First-principles data

DFT-r2SCAN gives Nd2Ni2Al (013) [Immm, no. 71] (spin polarisation off) a surface energy of 1.2 J/m².
DFT-r2SCAN gives Sr4IrO6 (12-32) [R-3c, no. 167] a surface energy of 1.1 J/m².
r²SCAN+rVV10 predicts that Ba3In2Sb4 [Pnnm, no. 58] has a magnetic moment of 0.0 μB per atom.
r²SCAN+U gives Mn23SnF48 [P1] a formation energy of -2.9 eV per atom.
DFT-r2SCAN gives Cu2GaBS4 [I-4, no. 82] a formation energy of -0.6 eV per atom.
derived from HSE06, and from the study of self-trapping (r²SCAN, with the carrier's self-interaction removed), with any spin-orbit correction predicts that Na2GeSe3 [P21/c, no. 14] has a calculated band gap, with any spin-orbit shift, less the depth of the self-trapped hole's level of 2.06 eV.
r²SCAN+rVV10 predicts that Bi2Sn2Se5 [P-3m1] has a bulk modulus of 39 GPa.
DFT-r2SCAN gives Zr3PbC [Cmcm] a bulk modulus of 123 GPa.
DFT-HSE06 predicts that BaY2S4 [Pnma, no. 62] has a magnetic moment of 0.0 μB per atom.
r²SCAN0 gives BaSr23Ca8O32 [P4/mmm, no. 123] a formation energy of -3.0 eV per atom.
r²SCAN+rVV10 predicts that Cd2ZnS3 [Cmc21] has a shear modulus of 21 GPa and a Young's modulus of 57 GPa.
When Ca2ZnN2 (I4/mmm) is measured, the formation enthalpy is -379 kJ/mol (298 K, calorimetry). HSEsol predicts that Ca2ZnN2 [I4/mmm, no. 139] has a formation energy of -0.8 eV per atom.
DFT-r2SCAN predicts that MgAlON (010) [Pca21, no. 29] (against: water) has a semilocal ionisation energy of 4.26 eV and a semilocal electron affinity of 0.68 eV.
HSE06, as a correction to r²SCAN+rVV10 predicts that Ca2Pt3O8 (0001) [R-3m, no. 166] has an ionisation energy by HSE06 of 4.01 eV and an electron affinity by HSE06 of 1.09 eV.
DFT-r2SCAN predicts that Mg2MnGa3 [Cmcm, no. 63] has a density of 5.11 g/cm³, an energy above competing phases of -10 meV/atom, a cohesive energy of 2.73 eV/atom and a states at Fermi level of 0.32 per eV per atom.
DFT-r2SCAN gives Sr4AuCd3 [Pmm2, no. 25] a shear modulus of 10 GPa and a Young's modulus of 27 GPa.